Simulation summary

| formula | symmetry | system | functional | result | expt. |
|---|---|---|---|---|---|
| Co<sub>3</sub>Cu<sub>2</sub> | Immm, No. 71 | -1.6% uniaxial deformation along [100] | MEAM (force field) | volume 12 Å³ per atom | - |
| Mn<sub>3</sub>AgZn<sub>4</sub> | Cmmm, No. 65 | - | SevenNet-l3i5 (machine-learned potential) | shear modulus (Hill average) 29.46 GPa; Young's modulus (Hill average) 79.65 GPa; Poisson's ratio (Hill average) 0.352; longitudinal speed of sound in a polycrystal 4.087 km/s; transverse speed of sound in a polycrystal 1.954 km/s; elastic Debye temperature 269.1 K | - |
| La2Lu2N3F3 | Pm | - | PBEsol | hole mass (harmonic mean over directions) 1.140 m_e | - |
| CrTa<sub>2</sub>CN<sub>2</sub> | Imm2, No. 44 | - | MACE-MPA-0 (machine-learned potential) | volume 10 Å³ per atom | - |
| Mo | - | - | AM05 | bulk modulus 283 GPa | bulk modulus 262.6 GPa (298 K, ultrasonic pulse superposition) |
| Mg<sub>8</sub>S<sub>3</sub>Se<sub>3</sub>Te<sub>2</sub> | P3m1, No. 156 | - | PET-OMat-S (machine-learned potential) | bulk modulus 43 GPa | - |
| SiGe | R-3m | - | GW (G₀W₀@PBE) | computed band gap 0.9 eV | Si0.5Ge0.5 (alloy, amorphous): optical gap 1.43 eV (film, hydrogenated a-Si,Ge:H, about 50 at.% Ge, magnetron sputtered, Tauc plot) |
| In<sub>3</sub>GaSe<sub>3</sub>S | P3m1, No. 156 | P = 1 GPa | rVV10 | volume 28 Å³ per atom | - |
| VSe | Cmcm, No. 63 | P = 4 GPa | PBEsol | net moment 0.0 μB per atom | - |
| Mg<sub>2</sub>Co<sub>3</sub>O<sub>5</sub> | I-4m2, No. 119 | - | vdW-DF-cx | energy of formation -1.6 eV per atom | - |
| MgTaInC | P-6m2, No. 187 | - | PBEsol+SOC | density of states within about 0.2 eV of the Fermi level 0.492 states/eV per atom | - |
| LiV<sub>2</sub>O<sub>4</sub> | P2<sub>1</sub>/m, No. 11 | ε = -4.5% along [001], all other strain components zero | PBEsol | net moment 0.4 μB per atom | - |